DFT results

| crystal | symmetry | case | method | remark | result | measured |
|---|---|---|---|---|---|---|
| C14 TaCo2 | - | - | r2SCAN | - | atomic volume 12 Å^3/atom | TaCo2 (Fd-3m): volume = 12.59 Å³/atom (diffraction) |
| wurtzite ZnS | P6_3mc, No. 186 | - | PBEsol | - | CBM effective mass 0.17 m_0 | electron mass = 0.28 m_e (experimental value quoted from Madelung's 1992 compilation) |
| Li4FeN2 | Immm, No. 71 | - | PBEsol | - | magnetic moment 0.1 Bohr magnetons per atom | - |
| FeNi3Si2 | P-6m2, No. 187 | - | r2SCAN | - | formation enthalpy -0.3 eV atom⁻¹ | - |
| Co2Pd6Ni | Fmmm | +1.5% biaxial strain in the (001) plane | MACE-MPA-0 (machine-learned potential) | - | strain energy per atom 3.671 meV per atom; mean biaxial stress (tension positive) 2.660 GPa | - |
| Mg2ZrTiO6 | R3 | +2.4% biaxial strain in the (11-20) plane | GW (G₀W₀@PBEsol) | - | computed band gap 5.6 eV | - |
| ordered Hf2.5Ti0.5Rh2 | P4/mmm, No. 123 | - | PBEsol | - | atomic volume 17 Å^3/atom | - |
| ordered Ta1.5Nb0.5O5 | P1, No. 1 | under uniaxial strain of -3% in the [100] direction | r2SCAN | - | atomic volume 12 Å^3/atom | - |
| C14H12F4I2N2 | P21/c | - | optB88-vdW | - | CBM effective mass 2.81 m_0 | - |
| Ti3PO2 | P-3m1, No. 164 | - | MACE-MPA-0 (machine-learned potential) | doubtful: it relaxed to a cell whose proportions differ from the given one's by over 8% | atomic volume 11 Å^3/atom | - |
| Nb7C2N5 | Immm, No. 71 | (010) plane strained biaxially by -1% | PBEsol | - | atomic volume 10 Å^3/atom | - |
| BeZn2Se2Te | P3m1, No. 156 | - | HSE06 | - | computed band gap 1.7 eV | - |
| CoNi2Al3 | P-3m1 | - | vdW-DF-cx+SOC | - | computed band gap 0.0 eV | - |
| CF3I | Cmce | at 1 GPa | r2SCAN+D3(BJ) | - | distance from carbon to the furthest atom in its first coordination sphere 1.330 Å; ΔV/V0 -9.718 % | - |
| ZnIn2SnN4 | Pm, No. 6 | - | PET-OMAD-S (machine-learned potential) | - | wavenumber of the lowest-lying optical phonon at the Brillouin zone centre (negative if imaginary) 78.44 cm⁻¹ | - |
| Sn4SiCGe4 | P1 | +1% biaxial strain in the (001) plane | optPBE-vdW | - | computed band gap 0.0 eV | - |
| V2Ru | I4/mmm | - | PET-OMat-S (machine-learned potential) | - | C44 100.0 GPa; polycrystalline Poisson's ratio ν (Hill average) 0.296; aggregate compressional wave velocity VP 6.571 km/s; speed of sound (shear waves, polycrystal) 3.536 km/s; Debye temperature from elastic constants 494.6 K | - |
| PbMgSe2 | Amm2 | - | r2SCAN+rVV10 | - | formation enthalpy -0.9 eV atom⁻¹ | - |
| SnO | Pmn2_1, No. 31 | - | optB88-vdW | doubtful: it relaxed to a cell whose proportions differ from the given one's by over 8% | formation enthalpy -1.4 eV atom⁻¹ | SnO (P4/nmm): formation enthalpy = -68.4 kcal/mol (single crystal, 298 K) |
| Pt2RhCoAl4 | Cmmm | - | SG4 | - | average DOS within approximately ±0.2 eV of the Fermi level 0.315 states/eV per atom | - |
| LiLaTi2O6 | R3, No. 146 | - | PBEsol | doubtful | hole eff. mass (directional harmonic avg.) 2.968 m_0 | - |
| Ag9Cu | C2/m, No. 12 | under uniaxial strain of +1% in the [001] direction | r2SCAN | - | average DOS within approximately ±0.2 eV of the Fermi level 0.239 states/eV per atom; strain energy per atom 0.396 meV per atom; σ (uniaxial, tension positive) 0.694 GPa | - |
| Cs2Ag2HfSe4 | C222, No. 21 | - | PET-OMat-S (machine-learned potential) | - | formation enthalpy -1.0 eV atom⁻¹ | - |
| IrPtCuAl3 | Pmm2 | - | BEEF-vdW | - | formation enthalpy -0.2 eV atom⁻¹ | - |
| Nb2Co7 | C2/m, No. 12 | - | mBEEF | - | average DOS within approximately ±0.2 eV of the Fermi level 0.991 states/eV per atom; near-EF spin polarization -41.58 %; maximum spin magnetic moment on a single atom 1.456 μ_B | - |
| Li2TaBiO6 | R3, No. 146 | - | HSE06 | - | computed band gap 3.0 eV | - |
| AuInGeSe2S2 | C2 | +1.6% uniaxial strain along [100], other dimensions held | r2SCAN | - | CBM effective mass 0.16 m_0 | - |
| HgSnSeTe | P3m1 | - | LDA | - | average DOS within approximately ±0.2 eV of the Fermi level 0.263 states/eV per atom | - |
| BaSbO3 | C2/m, No. 12 | - | mTASK | doubtful | CBM effective mass 0.26 m_0 | - |
| ordered Pb2Cu2Te0.5S0.5Se2 | P-1, No. 2 | (100) plane strained biaxially by +2.4% | r2SCAN | - | strain energy per atom 3.201 meV per atom; mean biaxial stress (tension positive) 0.897 GPa | - |
| tetragonal CHN | I4mm | at 0.5 GPa | r2SCAN+D3(BJ) | - | wavenumber of the lowest-lying optical phonon at the Brillouin zone centre (negative if imaginary) 232.1 cm⁻¹ | - |
| Ca2VO4 | I4/mmm, No. 139 | - | MVS | - | average DOS within approximately ±0.2 eV of the Fermi level 0.271 states/eV per atom; near-EF spin polarization 87.59 %; maximum spin magnetic moment on a single atom 0.947 μ_B | - |